Calculated properties

rSCAN predicts that ordered CdS$_{0.4}$Se$_{0.6}$ [C2/m, No. 12] (+6.75% shear, axes [100] and [010]) (remark: doubtful) has a density of states within about 0.2 eV of the Fermi level of 0.032 states/eV per atom.
MACE-MPA-0 (machine-learned potential) gives YTaO$_{4}$ [P$\bar{4}$m2, No. 115] (at a pressure of 9 GPa) a volume of 11.1 Å³ per atom. In experiments on YTaO4 (P2/c) at ambient pressure, the volume is 12.21 Å³/atom (diffraction).
r2SCAN meta-GGA gives ordered Ge$_{0.5}$Si$_{0.5}$O$_{2}$ [I$\bar{4}$m2, No. 119] (remark: doubtful: it includes the strain energy of another functional's geometry) a formation energy of -2.28 eV per atom.
MACE-MPA-0 (machine-learned potential) gives TiNb$_{2}$N$_{3}$ [I4/mmm, No. 139] an elastic constant C44 of 74.95 GPa, a Poisson's ratio (Hill average) of 0.327, a longitudinal speed of sound in a polycrystal of 7.717 km/s, a transverse speed of sound in a polycrystal of 3.917 km/s and an elastic Debye temperature of 597.4 K.
r2SCAN meta-GGA gives Sn$_{2}$CGe [P$\bar{4}$m2, No. 115] a lowest optical phonon at the zone centre (negative if imaginary) of 77.39 cm⁻¹.
r2SCAN meta-GGA predicts that Fe$_{2}$Ni$_{4}$GeSi [P4/mmm, No. 123] has a density of states within about 0.2 eV of the Fermi level of 0.594 states/eV per atom, a spin polarisation near the Fermi level of -38.31 % and a largest spin moment on one atom of 2.773 μB.
revPBE predicts that PdCd [P$\bar{6}$m2, No. 187] (at the lattice parameters of AgCd) has an elastic Debye temperature of 177.5 K.
MACE-MPA-0 (machine-learned potential) predicts that Ca$_{2}$Mg$_{4}$AsBi$_{3}$ [Cm, No. 8] (-2.4% uniaxial deformation along [001]) has a volume of 28.6 Å³ per atom.
revPBE predicts that ordered Ge$_{0.25}$Si$_{0.75}$O$_{2}$ [P3, No. 143] (remark: doubtful: it includes the strain energy of another functional's geometry) has a formation energy of -2.37 eV per atom.
PBE+U gives K$_{3}$V$_{3}$O$_{8}$ [P$\bar{3}$m1, No. 164] a formation energy of -2.44 eV per atom.
DFT-LDA predicts that SnI$_{4}$ [P$\bar{4}$3m, No. 215] (remark: doubtful: the gap is so narrow that the bands may be crossed or inverted) has a theoretical smallest direct gap of 0.121 eV. As measured, SnI4 (Pa-3) has an optical gap of 2.6 eV (film, UV-vis absorption).
GGA-PBE gives Ir$_{2}$Cu [I4/mcm, No. 140] ((001)-plane biaxial strain: -2%) a density of states within about 0.2 eV of the Fermi level of 1.533 states/eV per atom.
DFT-LDA predicts that 1T-HfS2 [P-3m1] (+2.4% biaxial strain in the (0001) plane) has a volume of 21.5 Å³ per atom.
GGA-PBEsol predicts that MgZnSi2N4 [Pc] has a hole mass (harmonic mean over directions) of 1.138 m_e.
GGA-PBEsol gives ordered Ge$_{0.875}$Si$_{0.125}$ [Pmm2, No. 25] ((100)-plane biaxial strain: +3%) (remark: without LO-TO splitting) a highest zone-center phonon of 365 cm⁻¹.
DFT-LDA gives ScAlO$_{3}$ [R3c, No. 161] a hole mass (harmonic mean over directions) of 1.075 m_e, a shear modulus (Hill average) of 109.4 GPa, a Young's modulus (Hill average) of 276.6 GPa, an elastic constant C11 of 404.3 GPa and an elastic constant C12 of 188.4 GPa. As measured, ScAlO3 (perovskite, Pnma) has a shear modulus of 140 GPa (isotropic aggregate).
GGA-PBE gives Ni$_{2}$Ti$_{2}$N$_{3}$F$_{3}$ [R3, No. 146] ((0001)-plane biaxial strain: -1%) a largest spin moment on one atom of 1.363 μB, an energy relative to the unstrained cell of 2.504 meV/atom and a mean in-plane stress, positive in tension of -3.234 GPa.
DFT-LDA gives PbSnCSe [R3m, No. 160] a hole mass (harmonic mean over directions) of 0.569 m_e.
GGA-PBE predicts that Nb$_{2}$V$_{2}$CN$_{3}$ [Imm2, No. 44] (uniaxial [001] strain of +3%, laterally clamped) has a density of states within about 0.2 eV of the Fermi level of 0.512 states/eV per atom.
rVV10 predicts that GeS [P6$_{3}$/mmc, No. 194] has a formation energy of -0.30 eV per atom. Measurements on GeS (Pnma) find a formation enthalpy of -69 kJ/mol, or -0.358 eV/atom (298 K).
SevenNet-l3i5 (machine-learned potential) predicts that Pb2NbZrO6 [P4/mmm] has a lowest optical phonon at the zone centre (negative if imaginary) of -105.3 cm⁻¹.
GW (G0W0 from PBE) predicts that Sr2TiSnO6 [P4/mmm] (at 8 GPa) has a theoretical band gap of 4.87 eV.
GGA-PBEsol predicts that HfSn$_{2}$SiO$_{8}$ [C2/m, No. 12] (remark: doubtful: it includes the strain energy of another functional's geometry) has a formation energy of -2.36 eV per atom.
PBE+D3(BJ) gives Hf2ZrS5Te [P3m1] a formation energy of -1.53 eV per atom.
GGA-PBEsol predicts that CdHgSeTe [R3m] (-0.5% uniaxial strain along [0001]) has a lattice constant a of 4.479 Å, a lattice constant c of 21.73 Å, a density of 6.856 g/cm³, a mean distance to the nearest neighbour of 2.684 Å, a shortest distance from Se to its first shell of neighbours of 2.627 Å and a longest distance from Se to its first shell of neighbours of 2.706 Å.
GLLB-SC gives InGa$_{5}$Al$_{2}$N$_{8}$ [I$\bar{4}$m2, No. 119] a hole mass (harmonic mean over directions) of 0.557 m_e.
GGA-PBE predicts that ordered Ge$_{0.4}$Si$_{0.6}$ [Cm, No. 8] (at a pressure of 2 GPa) has a lattice constant a of 12.98 Å, a lattice constant b of 3.920 Å, a lattice constant c of 9.591 Å, a density of 3.590 g/cm³, a mean distance to the nearest neighbour of 2.374 Å and a shortest distance from Si to its first shell of neighbours of 2.346 Å.
rev-vdW-DF2 predicts that SnCdTe$_{2}$ [P$\bar{6}$m2, No. 187] (remark: doubtful: it includes the strain energy of another functional's geometry) has a formation energy of -0.17 eV per atom.
GGA-PBEsol gives InGa3N4 [Cm] (-3% biaxial strain in the (100) plane) a theoretical band gap of 0.98 eV. As measured, In0.25Ga0.75N (alloy, wurtzite, P63mc) has a band gap of 2.71 eV (film, spectroscopic ellipsometry).
GGA-PBEsol predicts that Sc$_{2}$InGaO$_{6}$ [R3, No. 146] (R3 ordered phase, 75% dissimilar pairs) (remark: doubtful: it includes the strain energy of another functional's geometry) has an energy relative to the R3 order with 100% unlike pairs of -6.851 meV/atom.
PET-OMat-S (machine-learned potential) predicts that CoAg$_{3}$ [Pmm2, No. 25] (+3% uniaxial deformation along [100]) has an energy relative to the unstrained cell of 4.470 meV/atom and a uniaxial stress, positive in tension of 2.751 GPa.
PBE+U gives Gd$_{3}$AlS$_{4}$Se$_{2}$ [Cmc2$_{1}$, No. 36] a magnetic moment of 2.10 μB per atom.